- AgCrO2 (silver chromite) (space group C2/m): GGA-PBEsol net magnetization 0.00 μB per atom
- MnSnTa2O8 (space group C2/m), spins alternating (010) planes: HSE net magnetization 0.00 μB per atom
- CoLiN2Sr2 (space group P42/mnm), spins ferromagnetic: GGA-PBE net magnetization 0.33 μB per atom
- Ni9Pt3Ta4 (space group P-6m2): GGA-PBE net magnetization 0.00 μB per atom
- Co3AlB (space group Pm-3m): DFT-LDA net magnetization 0.00 μB per atom
- CoPdPtRu (space group Pmmm), on the lattice of CoPtPdNi: DFT-LDA net magnetization 0.44 μB per atom
- AlBiFe2O6 (space group R3), +1.5% uniaxial strain along [0001]: SCAN net magnetization 0.00 μB per atom
- FeMnPd9Pt (space group P3m1): LAK net magnetization 0.90 μB per atom
- BaCr2O10P2 (space group Fddd): r²SCAN net magnetization 0.27 μB per atom
- As2CCa3Ti (space group P-6m2): PW91 net magnetization 0.16 μB per atom
- CaNi2O4Sr (space group Pmmm): r²SCAN net magnetization 0.00 μB per atom
- CdI2-type ferrous chloride, on the lattice of FeBr2: vdW-DF net magnetization 1.33 μB per atom; vs measured: unstrained FeCl2 (R-3m): saturation moment per atom 1.467 μB (single crystal, in a saturating field, 4.2 K, saturation magnetisation above the metamagnetic transition)